Computed values

| formula | symmetry | experiment | functional | V/N [A^3/atom] |
|---|---|---|---|---|
| GdGaO2 | P21 | - | r2SCAN meta-GGA | 15 |
| Pd$_{4}$Ir$_{2}$Mn$_{4}$Si | P4/mmm | - | r2SCAN meta-GGA | 15 |
| terbium trihydride (TbH$_{3}$) | Pmmn | - | r2SCAN meta-GGA | 9 |
| NdFeO3 | Pnma | volume 11.82 Å³/atom (293 K, diffraction) | r2SCAN meta-GGA | 12 |
| Zn3HfS5 | P3m1 | - | r2SCAN+rVV10 | 20 |
| Cu$_{3}$SrO$_{3}$ | C2/m | - | r2SCAN meta-GGA | 13 |
| Ni$_{2}$Sr$_{3}$O$_{6}$ | R$\bar{3}$c | - | r2SCAN+U | 13 |
| CoBrCl | I2$_{1}$2$_{1}$2$_{1}$ | - | r2SCAN+U | 29 |